DFT results

Ag2MnInSe4 in I-4; r2SCAN+rVV10; principal component of the electric field gradient at the manganese site -0.17 ×10²¹ V/m²; quadrupole asymmetry parameter for manganese 0.00; abs(C<sub>Q</sub>) for Mn 1.35 MHz; highest Mn NQR frequency 0.405 MHz; principal component of the electric field gradient at the indium site -0.49 ×10²¹ V/m²; quadrupole asymmetry parameter for indium 0.00
Li2TaNbSe4 in P-6m2; DFT (r2SCAN); E<sub>form</sub> -1.2 eV atom⁻¹
La<sub>2</sub>RhAuCd<sub>4</sub> in Amm2, No. 38; DFT (r2SCAN); σ<sub>abs</sub>/V for a small spherical nanoparticle in water at λ = 400–700 nm 15 μm²/μm³; σ<sub>abs</sub>/V for a small spherical nanoparticle in water at λ = 700–1350 nm 6.2 μm²/μm³
YAM (Y<sub>4</sub>Al<sub>2</sub>O<sub>9</sub>); DFT (r2SCAN); electron DOS mass m<sub>de</sub> 0.51 m_e; conduction-band effective DOS at room temperature 9.1e+18 cm^-3; splitting between the lowest and second-lowest conduction bands 0.78 eV; effective mass of holes 9.9 m_e; DOS effective mass m*<sub>DOS</sub> (holes) 14 m_e; VB effective density of states at room temperature 1.3e+21 cm^-3
MnIrO6 in C2, 193Ir Mössbauer spectrum; r2SCAN+rVV10; δ(Ir) relative to metallic Ir 1.88 mm/s
Tl<sub>5</sub>SeBr<sub>2</sub>F in Cmc2<sub>1</sub>, No. 36; r2SCAN+rVV10; Br 4p orbital occupancy per atom 5.3; occupied Br 4p band center relative to the valence band maximum -2.79 eV; F 2p orbital occupancy per atom 5.6; occupied F 2p band center relative to the valence band maximum -4.17 eV
Fr<sub>2</sub>NiO<sub>2</sub> in I4/mmm, No. 139; hybrid DFT (HSE06); calculated energy band gap 4.2 eV
Ca<sub>2</sub>PbHgCl<sub>8</sub> in P2/m, No. 10; hybrid DFT (HSE06); calculated energy band gap 3.7 eV
LiAgMn2Br6 in R3; r2SCAN+U+rVV10; Mn–Br nearest-neighbor distance 2.66 Å; Li–Br nearest-neighbor distance 2.67 Å; Ag–Br nearest-neighbor distance 2.73 Å
Pb<sub>2</sub>BiAlS<sub>5</sub> in Cmc2<sub>1</sub>, No. 36; DFT (r2SCAN); calculated minimum direct band gap 1.89 eV; calculated electronic band gap E<sub>g</sub> with SOC included 1.07 eV
Cu<sub>3</sub>CoS<sub>4</sub> in I-42m, No. 121; DFT (r2SCAN); C11 106 GPa; C12 78.5 GPa; C13 78.5 GPa; C33 105 GPa; C44 29.8 GPa; C66 30.1 GPa
KCaVCl<sub>6</sub> in P-31c, No. 163; r2SCAN+U+rVV10; avg. Bader charge (K) 0.87 e; avg. Bader charge (Ca) 1.60 e; avg. Bader charge (V) 1.80 e; avg. Bader charge (Cl) -0.71 e
Sc<sub>3</sub>Fe<sub>2</sub>Ga<sub>6</sub> in Pnma, No. 62; DFT (r2SCAN); volume per atom 16 Å³ per atom; vs lab value: volume 16.18 Å³/atom (diffraction)
CdZnTiO<sub>4</sub> in Cmcm, No. 63; hybrid DFT (HSE06); calculated energy band gap 4.2 eV
MgRh<sub>3</sub>Ir<sub>2</sub> in C2/m, No. 12; DFT (r2SCAN); Rh 4d orbital occupancy per atom 8.3; occupied Rh 4d band centre relative to E<sub>F</sub> -2.95 eV; Ir 5d orbital occupancy per atom 7.9; occupied Ir 5d band centre relative to E<sub>F</sub> -3.58 eV
Ba<sub>3</sub>CaCuSi<sub>6</sub>O<sub>17</sub> in Ama2, No. 40; hybrid DFT (HSE06); calculated minimum direct band gap 4.99 eV
Ba<sub>5</sub>Bi<sub>2</sub>OTe in P4/mmm, No. 123; r2SCAN+rVV10; B/G 1.74; longitudinal speed of sound 3.21 km s⁻¹; transverse sound velocity 1.83 km s⁻¹; Debye velocity 2.04 km s⁻¹; Debye temp. 179 K; amorphous limit of the lattice thermal conductivity 0.33 W/m·K
Ba4SbAsO in Cmcm; r2SCAN+rVV10; Ba–O nearest-neighbor distance 2.60 Å; Ba–As nearest-neighbor distance 3.28 Å; Ba–Sb nearest-neighbor distance 3.47 Å
K<sub>2</sub>BiWO<sub>4</sub>(PO<sub>4</sub>) in Ibca, No. 73; DFT (r2SCAN); P–O nearest-neighbor distance 1.54 Å; W–O nearest-neighbor distance 1.77 Å; Bi–O nearest-neighbor distance 2.36 Å; K–O nearest-neighbor distance 2.67 Å
TbFe6Ga6 in Immm; DFT (r2SCAN) (remark: 4f moments left out); logarithmic derivative of the magnetic moment with respect to volume 1.15; bulk modulus of elasticity 122 GPa
LiCa2ScSe4 in P2/m; r2SCAN shifted to the HSE06 gap; n (λ = 589 nm, E at 46° to c) 2.58; index of refraction along b at a wavelength of 589 nm 2.66; RI at 589 nm (vibration direction 28° from a) 2.76
Ca4Mg3Al in P4/mmm; DFT (r2SCAN); Im ε<sub>inter</sub> at ħω = 0.5 eV 59; Im ε<sub>inter</sub> at ħω = 0.75 eV 18; Im ε<sub>inter</sub> at ħω = 1 eV 9.3; Im ε<sub>inter</sub> at ħω = 1.25 eV 9.4; Im ε<sub>inter</sub> at ħω = 1.5 eV 12; Im ε<sub>inter</sub> at ħω = 2 eV 10
CoPd<sub>4</sub>Pt in C2/m, No. 12; DFT (r2SCAN); shortest Pd–Pd distance 2.72 Å; Co–Pd nearest-neighbor distance 2.73 Å; Pd–Pt nearest-neighbor distance 2.73 Å
CaCu<sub>6</sub>Ga<sub>6</sub> in Immm, No. 71; DFT (r2SCAN); B<sub>0</sub> 110 GPa